{"compound": "Ge2ZrTiO6", "space_group": "No. 160", "system": "Ga_{Ge} (site 2 of 2), 1 out of 6", "method": "HSE06", "unit-cell parameter a [Å]": 5.631, "c [Å]": 14.45, "volume change per atom [%]": 0.153}
{"compound": "CaMgPt2Al2", "space_group": "No. 164", "system": "Zn_{Al}, 1 out of 12", "method": "r²SCAN", "unit-cell parameter a [Å]": 4.374, "c [Å]": 6.848, "doped-site bond distance d_avg, averaged over the 7 nearest neighbours [Å]": 2.703, "volume change per atom [%]": -0.020}
{"compound": "Mo2Ga2C", "space_group": "No. 194", "system": "Al_{Mo}, doped with 8.33% aluminum", "method": "r²SCAN", "unit-cell parameter a [Å]": 3.045, "c [Å]": 17.95, "doped-site bond distance d_avg, averaged over the 3 nearest neighbours [Å]": 2.125, "volume change per atom [%]": -0.024}
{"compound": "Cd2Zn3Se5", "space_group": "No. 160", "system": "Cu_{Cd} (site 2 of 2), 1 out of 6", "method": "r²SCAN", "unit-cell parameter a [Å]": 4.086, "c [Å]": 50.77, "doped-site bond distance d_avg, averaged over the 4 nearest neighbours [Å]": 2.395, "volume change per atom [%]": -2.411}
{"compound": "VPd14Ga", "space_group": "P4/mmm", "method": "r²SCAN", "unit-cell parameter a [Å]": 5.523, "c [Å]": 7.705}
{"compound": "monoclinic Ba2BiTaO6", "system": "aluminum dopant on a bismuth site, site fraction 1/4", "method": "r²SCAN", "unit-cell parameter a [Å]": 10.45, "b [Å]": 6.039, "c [Å]": 6.107, "doped-site bond distance d_avg, averaged over the 6 nearest neighbours [Å]": 2.137, "volume change per atom [%]": -2.159}
{"compound": "Bi2SbGaTe6", "system": "P_{Te} (site 5 of 6) in a sheet, 1 out of 12", "method": "r²SCAN", "unit-cell parameter a [Å]": 4.115, "b [Å]": 7.469, "height difference Δz between the highest and lowest atoms [Å]": 8.044, "doped-site bond distance d_avg, averaged over the 3 nearest neighbours [Å]": 2.689, "areal strain based on area per atom [%]": -3.090}
{"compound": "alpha-V2O5", "space_group": "Pmmn", "system": "Zn substituting for V, 1 in 8", "method": "r²SCAN", "unit-cell parameter a [Å]": 3.530, "b [Å]": 11.91, "c [Å]": 4.150, "doped-site bond distance d_avg, averaged over the 5 nearest neighbours [Å]": 2.003, "volume change per atom [%]": -2.244}
{"compound": "Sn2GeSi3N8", "space_group": "No. 12", "method": "r²SCAN", "unit-cell parameter a [Å]": 10.09, "b [Å]": 5.874, "c [Å]": 5.846}
{"compound": "WGe2", "space_group": "No. 69", "method": "r²SCAN", "unit-cell parameter a [Å]": 4.699, "b [Å]": 4.700, "c [Å]": 8.182, "mass per unit volume [g/cm³]": 12.10, "mean nearest-neighbour distance [Å]": 2.670, "mean bond length at the Ge site for 10-fold coordination [Å]": 2.723, "experiment": "WGe2 (MoSi2 type, I4/mmm): density 12.1 g/cm³ (X-ray density, Ge-rich limit of homogeneity range, X-ray powder diffraction)"}
{"compound": "SrYF5", "space_group": "No. 15", "system": "Cl_{F} (2-fold site), 1 out of 20", "method": "HSE06", "unit-cell parameter a [Å]": 4.509, "b [Å]": 15.72, "c [Å]": 5.773, "doped-site bond distance d_avg, averaged over the 2 nearest neighbours [Å]": 2.684, "volume change per atom [%]": 5.494}
{"compound": "FrCuCl3", "space_group": "C2/c", "method": "r²SCAN", "unit-cell parameter a [Å]": 7.422, "b [Å]": 12.54, "c [Å]": 6.186}
{"compound": "Rb2CuTaS4", "space_group": "No. 70", "method": "r²SCAN", "unit-cell parameter a [Å]": 5.576, "b [Å]": 13.64, "c [Å]": 24.05, "mass per unit volume [g/cm³]": 3.950, "mean nearest-neighbour distance [Å]": 2.590, "shortest interatomic distance [Å]": 2.284, "experiment": "a = 5.598 Å (single crystal, single-crystal X-ray diffraction, on the paper's own axes)"}
{"compound": "Mn2Pd9Ag", "space_group": "No. 123", "method": "r²SCAN", "unit-cell parameter a [Å]": 3.927, "c [Å]": 11.72}
{"compound": "Pb2SeS", "space_group": "No. 129", "system": "Sb_{Pb} (next to 1 S and 5 Se), 1 out of 16", "method": "r²SCAN", "unit-cell parameter a [Å]": 4.296, "c [Å]": 12.10, "doped-site bond distance d_avg, averaged over the 6 nearest neighbours [Å]": 2.937, "volume change per atom [%]": -0.724}
{"compound": "Ni2InO4", "space_group": "No. 141", "system": "H_{O}, 1 out of 16", "method": "GGA-PBEsol", "unit-cell parameter a [Å]": 5.956, "c [Å]": 8.480, "doped-site bond distance d_avg, averaged over the 4 nearest neighbours [Å]": 1.967, "volume change per atom [%]": -0.503}